DFT results

AgMgSr in P4/nmm was studied in HSE06, where its V/N equals 29.4 Å³/atom.
Cd4SSe2Te in P-4m2 (P = 6 GPa) was studied in PET-OMAD-S (machine-learned potential), where its V/N equals 26.0 Å³/atom.
IrV2C in R-3m was studied in PBEsol, where its V/N equals 11.2 Å³/atom.
Within optB88-vdW, RhMoHfTa in P4mm is found to have a V/N of 17.1 Å³/atom.
Hg2CdMgSe4 in I-42m was studied in LDA, where its V/N equals 27.4 Å³/atom.
ThSrI6 in R-3 was studied in HSE06, where its V/N equals 48.7 Å³/atom.
Within PBEsol, Zn7CdSe2Te6 in Pmm2 ((010) biaxial strain, ε = -1.6%) is found to have a V/N of 26.6 Å³/atom.
Within r²SCAN, VH4O2BrCl in Cm (remark: not the ground state) is found to have a V/N of 13.6 Å³/atom.
Within HSE06, ZnLaSr4 in P4/mmm is found to have a V/N of 44.5 Å³/atom.
MoS3 in Imma was studied in r²SCAN, where its V/N equals 19.3 Å³/atom.
In experiments on WRb2Cl6 (Fm-3m), the volume is 27.42 Å³/atom (293 K, diffraction). vacancy-ordered double perovskite WRb2Cl6 was studied in PBEsol, where its V/N equals 26.6 Å³/atom.
NiRhCaSi2 in I-4m2 (+2.4% uniaxial strain parallel to [110]) was studied in HSEsol, where its V/N equals 15.5 Å³/atom.
NiRuMo2 in P4/mmm was studied in OFR2, where its V/N equals 13.6 Å³/atom.
Within r2SCAN+D3(BJ), TaCs3O2S2 in Imm2 is found to have a V/N of 33.2 Å³/atom.
Within MACE-MPA-0 (machine-learned potential), Pb3Si5 in Cm is found to have a V/N of 27.5 Å³/atom.
Within PET-OMat-S (machine-learned potential), TlOsCl6 in R-3m (remark: doubtful: it relaxed to a cell whose proportions differ from the given one's by over 8%) is found to have a V/N of 32.1 Å³/atom.